DFT-PBEsol gives monoclinic Cu2Au3Pd2Si3 in P2/m (+0.8% [010] uniaxial strain) a lattice constant a of 5.796 Å, a cell parameter along the b axis of 2.860 Å, a unit-cell edge length c of 9.463 Å, a mass per unit volume of 11.10 g/cm³, a mean NN distance of 2.456 Å and a shortest Cu–neighbor distance in the first coordination shell of 2.365 Å.
DFT-PBEsol predicts that TaMoCo3Ni3 in Pm (-2.25% biaxial strain in the (001) plane) has a volume per atom of 11.2 Å3/atom.
DFT-PBE gives hexagonal HfSiC2 in P63mc an effective mass of electrons of 0.52 mₑ.
PBE0@PBE predicts that monoclinic ordered Si1.5Ge1.5N4 in Pm (biaxially strained by +2.4% in the (001) plane, cell otherwise fixed) has a computed band gap of 4.72 eV.
DFT-PBE gives semi-Heusler MnCuSb (remark: not the ground state) a total magnetic moment per atom of 1.45 μB/atom.
DFT-r2SCAN predicts that rhombohedral SnPbSe2 in R-3m (+3.6% [11-20] uniaxial strain) has a unit-cell edge length c of 20.85 Å, a mass per unit volume of 6.982 g/cm³, a mean NN distance of 3.028 Å, a shortest Sn–neighbor distance in the first coordination shell of 3.011 Å, a maximum first-shell bond length around tin of 3.048 Å and an avg. transverse strain ε_T of -1.083 %.
DFT-PBE gives hexagonal ordered Ta0.5Nb0.5N in P-6m2 (-2% [0001] uniaxial strain) a strain-induced change in total energy of 10.85 meV per atom and an axial stress under uniaxial loading (tensile positive) of -15.59 GPa.
DFT-PBEsol gives a sheet of VNbTe4 a mean NN distance of 2.721 Å, a thickness d from the bottommost to the topmost atom of 3.674 Å, a lattice constant a of 3.590 Å, a cell parameter along the b axis of 6.179 Å and a ⟨d⟩ from the V site to its 6 NNs of 2.711 Å.
DFT-r2SCAN predicts that a free-standing 2D crystal of Hf3S5Te (isotropic in-plane strain of +1.5%) has a valence band maximum below the vacuum level of 6.30 eV.
GFN1-xTB (tight binding) predicts that monoclinic ordered MoS0.25Se1.75 in Pm (-2.4% [100] uniaxial strain) (remark: doubtful: it relaxed to a cell whose proportions differ from the given one's by over 8%) has an effective mass of electrons of 1.12 mₑ.
LDA (VWN) gives rhombohedral ZrHfAl4C5 in R3m a density of states N(E) averaged over approximately E_F ± 0.4 eV of 0.165 states/eV per atom.
DFT-PBEsol predicts that tetragonal Al2Ga3InP6 in P-4m2 has an elastic stiffness c13 of 61.08 GPa, an elastic stiffness c33 of 124.2 GPa, an elastic stiffness c44 of 58.84 GPa, a Hill-averaged Poisson ratio of 0.264, a Vickers hardness H_V from an empirical formula of 6.950 GPa and a polycrystalline P-wave velocity of 6.221 km s⁻¹.
DFT-PBE gives orthorhombic VCrO4 in Cmmm a density of states N(E) averaged over approximately E_F ± 0.2 eV of 0.335 states/eV per atom, a spin polarization near E_F of 92.74 % and a highest spin magnetic moment among all atomic sites of 1.845 μ_B. When VCrO4 (VCrO4 type, Cmcm) is measured, the ordered moment is 2.1 μB (for Cr, neutron diffraction).
DFT-r2SCAN predicts that monoclinic SnZrPb2O6 in Cm (remark: doubtful: it includes the strain energy of another functional's geometry) has a formation energy of -2.24 eV per atom.
DFT-PBEsol gives L10 PtCo in P4/mmm a volume per atom of 13.0 Å3/atom. Experiment gives it a volume of 13.34 Å³/atom (diffraction).
optB88-vdW predicts that W3MoTe8 in P-6m2 has a computed minimum vertical band gap of 0.802 eV.
DFT (LDA) predicts that Pd2Se3S in P21 (+0.5% uniaxial strain along [010]) (remark: doubtful) has a density of states N(E) averaged over approximately E_F ± 0.4 eV of 0.259 states/eV per atom.
DFT-PBE gives trigonal Co2Ru3 in P-3m1 a total magnetic moment per atom of 0.52 μB/atom.
PBE+D3(BJ)-ATM gives rocksalt TiN in Fm-3m (ε = +2% along [001], all other strain components zero) a DOS at E_F of 0.426 states/eV per atom, an average v_F of 7.061 10⁵ m/s, a strain-induced change in total energy of 7.128 meV per atom and an axial stress under uniaxial loading (tensile positive) of 11.56 GPa.
WC gives rhombohedral FeGaO3 in R-3 a highest spin magnetic moment among all atomic sites of 3.851 μ_B. As measured, FeGaO3 (Pna21) has an ordered moment of 4.5 μB (for Fe, Fe2 site).
rSCAN predicts that α-Bi (-1% (0001) biaxial strain) has a density of states N(E) averaged over approximately E_F ± 0.2 eV of 0.086 states/eV per atom, a strain-induced change in total energy of 1.611 meV per atom and an average in-plane stress (σ_xx + σ_yy)/2 (tensile > 0) of -0.667 GPa.
PBE+D3 predicts that Sb2STe2 in R3m (at 1.5 GPa) (remark: without LO-TO splitting) has a highest Γ-point phonon frequency of 209 1/cm.
DFT-PBE gives cubic Pb3Y in Pm-3m (at p = 10 GPa) (remark: without LO-TO splitting) a highest Γ-point phonon frequency of 152 1/cm.
PET-MAD-S 1.6 (machine-learned potential) predicts that tetragonal ordered Hf0.5Zr0.5O2 in P-4m2 (+2.4% (100) biaxial strain) has a volume per atom of 11.5 Å3/atom.
PBE+D3(BJ) predicts that tetragonal PdAs2 in I4/mmm (+2.4% (001) biaxial strain) has a lattice constant a of 3.060 Å, a unit-cell edge length c of 11.10 Å, a mass per unit volume of 8.189 g/cm³, a mean NN distance of 2.709 Å, a shortest Pd–neighbor distance in the first coordination shell of 2.709 Å and a maximum first-shell bond length around palladium of 3.060 Å. As measured, unstrained PdAs2 (pyrite, Pa-3) has a density of 7.94 g/cm³ (298 K).
DFT-PBE gives W2N in P42/mnm (on the lattice of Ti2N) a computed band gap of 0.00 eV.
HSE06@PBE predicts that monoclinic B6N5As in Cm (at p = 4 GPa) has a computed band gap of 1.38 eV.
TPSS predicts that B2 CoTi has a computed band gap of 0.00 eV. In the lab, it shows a band gap of 0 eV (a metal, no gap).
DFT-PBE predicts that rhombohedral AlGaAsSb in R3m (-0.8% (0001) biaxial strain) has a strain-induced change in total energy of 1.347 meV per atom and an average in-plane stress (σ_xx + σ_yy)/2 (tensile > 0) of -0.944 GPa.
HSEsol predicts that tetragonal TiSnPb2O6 in P4mm (biaxially strained by -4.5% in the (001) plane, cell otherwise fixed) has a computed minimum vertical band gap of 3.389 eV.
DFT-PBE predicts that hexagonal ZnS (-1.2% (0001) biaxial strain) has a wavenumber of the lowest-lying optical phonon at the Brillouin zone centre (negative if imaginary) of 68.61 1/cm and a one-third of the trace of the high-frequency dielectric tensor of 5.847. Experimentally, unstrained ZnS (cubic, F-43m) has an electronic permittivity of 5.13.
PBE+D3(BJ) gives Cd3SeTe2 in Imm2 (+3.6% shear strain between [010] and [100]) a hole effective mass (harmonic mean over directions) of 0.148 mₑ.